Calculated properties

At the HSE06 level, LaNaO6Zr2 in R3 (constrained to the NaLaTi2O6 lattice) shows a computed minimum direct band gap of 6.057 eV and a directional harmonic mean hole mass ⟨1/mh*⟩⁻¹ of 1.692 m0. At the PBEsol level, ordered Ta0.5Nb0.5Mo in Pmmm ((010)-plane biaxial strain: -3%) shows a softest optical mode frequency at q = 0 (negative if unstable) of 162.4 cm⁻¹. At the PBEsol level, Mg4La4BiAs3O2 in Amm2 shows a V/N of 21.0 Å³ per atom. At the optPBE-vdW level, Ti3VCo4 in P4/mmm shows a V/N of 13.0 Å³ per atom. According to HISS, Ta2VO6 in P42/mnm (remark: not the ground state) has a V/N of 11.5 Å³ per atom. As measured, Ta2VO6 (P42/mnm) has a volume of 11.05 Å³/atom (diffraction). At the AM05 level, CoF6Rb2 in Fm-3m (-1.2% axial strain in the [001] direction) shows a net spin moment of 0.11 μB/atom. According to r2SCAN, PtRu3 in Imm2 (sheared by +4.5% between the [100] and [010] axes) has an average nearest-neighbor distance ⟨dNN⟩ of 2.615 Å, a d_min(Ru–first shell) of 2.604 Å and a longest Ru bond length in the first coordination shell of 2.755 Å. At the PBEsol level, AgBr6Cs2Cu in I4/mmm (under biaxial strain of +3% in the (001) plane, other dimensions fixed) (remark: doubtful: the gap is so narrow that the bands may be crossed or inverted) shows a computed minimum direct band gap of 0.170 eV. According to HSE06, ReTe4W in P-3m1 (remark: doubtful: it includes the strain energy of another functional's geometry) has a ΔEf of 0.01 eV atom⁻¹. At the r2SCAN level, Hf10PdPt in C2/m shows a θD^el of 222.8 K. At the rVV10 level, C14H12Cl6Si2 in P-1 (+0.5% biaxial strain in the (001) plane) shows a V/N of 13.1 Å³ per atom. Experiment gives unstrained C14H12Cl6Si2 (P-1) a volume of 13.78 Å³/atom (293 K, diffraction). According to r2SCAN, Mo6NbTaTi in P312 ((0001)-plane biaxial strain: -1.5%) has a V/N of 16.0 Å³ per atom.